DFT results

compound & symmetry & case & theory & remark & result & experiment \\
\hline
cubic zinc telluride & - & +1.5% shear strain between [110] and [001] & PBEsol & - & calculated E$_{g}$ 1.2 eV & unstrained ZnTe (zinc blende, F-43m): band gap 2.25 eV \\
Rb2LiIrI6 & P-3m1 & - & HSE06 & - & a-axis length 8.061 angstrom; lattice constant c 7.159 angstrom; calculated density 4.664 g/cm³; average distance from each atom to its closest neighbor 2.937 angstrom; min. Rb–1NN distance 3.812 angstrom; maximum distance from Rb to its first-shell neighbors 4.042 angstrom & - \\
Nb-Rh-Pd compound NbRh$_{2}$Pd & #123 & - & HSE06 & - & ΔE$_{f}$ -0.6 eV per atom & - \\
ordered PbS$_{0.8}$Se$_{0.2}$ & #12 & - & r2SCAN & - & ⟨d⟩ from the Pb site to its 6 NNs 3.008 angstrom & - \\
SrBi2O6 & P-31m & at 6 GPa & HSE06+BSE & - & exciton binding energy (lowest direct state) 0.497 eV; refractive index at λ = 589 nm from the Bethe–Salpeter equation 2.267 & - \\
Zn-Y-Pd compound ZnYPd$_{2}$ & #123 & - & PBEsol & without LO-TO splitting & top zone-centre optical mode 200 cm-1 & - \\
Ta-Zn-Ga compound TaZnGa$_{2}$ & #123 & - & r²SCAN+rVV10 & - & ΔE$_{f}$ -0.1 eV per atom & - \\
Nb5Mo & Cmmm & -3.6% uniaxial strain along [010], other dimensions held & r2SCAN & without LO-TO splitting & top zone-centre optical mode 250 cm-1 & - \\
Cs2CaMgSb2 & P-4m2 & - & r2SCAN & - & lowest optical-branch frequency at the BZ center (negative for an imaginary mode) 46.98 cm-1; isotropic average of the lattice thermal conductivity tensor at room temperature 1.256 W m⁻¹ K⁻¹; 300 K lattice thermal conductivity (LTC) transverse to the c axis 1.545 W m⁻¹ K⁻¹; κ$_{L}$,c(300 K) 0.679 W m⁻¹ K⁻¹; average lattice thermal conductivity of the isotopically pure crystal at room temperature 1.263 W m⁻¹ K⁻¹ & - \\
Ga2AlP2N & I-4m2 & - & PBEsol & - & C13 79.13 GPa; C33 154.3 GPa; C44 67.87 GPa; VRH Poisson's ratio 0.274; H$_{V}$ (empirical estimate) 8.477 GPa; aggregate compressional wave velocity V$_{P}$ 6.746 km s⁻¹ & - \\
Ca-Zn-Ag compound CaZn$_{2}$Ag$_{2}$ & #139 & - & WC & doubtful: it includes the strain energy of another functional's geometry & ΔE$_{f}$ -0.2 eV per atom & - \\
ZrPtIn & F-43m & - & MS2 & - & DOS within ~0.2 eV of E$_{F}$ 1.919 states/eV per atom; mean magnitude of the group velocity on the Fermi surface 1.610 10⁵ m/s & - \\
zinc-blende gallium antimonide & #216 & +2.4% biaxial strain in the (111) plane & r2SCAN & doubtful: the gap is so narrow that the bands may be crossed or inverted & calculated smallest direct gap 0.184 eV & unstrained GaSb (F-43m): band gap 0.8 eV (80 K, optical absorption edge) \\
Zr2N2Se & P63/mmc & - & LDA & without LO-TO splitting & top zone-centre optical mode 640 cm-1 & - \\
ordered Sr$_{0.5}$Ca$_{0.5}$Cl$_{2}$ & #129 & 2 + 2 superlattice & HSE06 & - & calculated E$_{g}$ 6.5 eV & - \\
RbTlHfF$_{6}$ (rubidium thallium hafnium fluoride) & #149 & - & r2SCAN & - & electron band mass 1.23 m₀ & - \\